According to r²SCAN+U, AlMoF6 in C2/m has a crystallographic density D_x of 3.99 g/cm^3 and an energy relative to competing phases of 125 meV per atom.
According to HSE06 hybrid DFT, LiSnTeI in P3m1, #156 has a calculated band gap of 0.8 eV.
At the r2SCAN meta-GGA level, trichromium silicide (Cr3Si) in Pm-3n, #223 shows a shear modulus of 160 GPa and a modulus of elasticity of 352 GPa. Measurements on it find a shear modulus of 137 GPa and a Young's modulus of 351 GPa.
According to r2SCAN meta-GGA, MoOsIr in P2/m, #10 has a crystallographic density D_x of 18.28 g/cm^3, a cohesive energy (E_coh) of 7.17 eV/atom and an electronic DOS g(E_F) of 0.59 per eV per atom.
According to r2SCAN meta-GGA, Th2CoAuPb2 in I-42d, #122 has a formation energy per atom of -0.5 eV/atom.
According to r²SCAN+rVV10, Na2LiScBi2 in P-4m2, #115 has a net spin moment of 0.0 Bohr magnetons per atom.
At the GGA-PBE level, NbOsAs in Pnma, #62 shows a volume per atom of 16 A^3/atom.
According to an optimally tuned hybrid (PBE-based, with a spin-orbit correction), bismuth(III) chloride (BiCl3) in P21/c, #14 has a calculated lowest direct band gap minus fundamental band gap from the optimally tuned hybrid of 0.20 eV.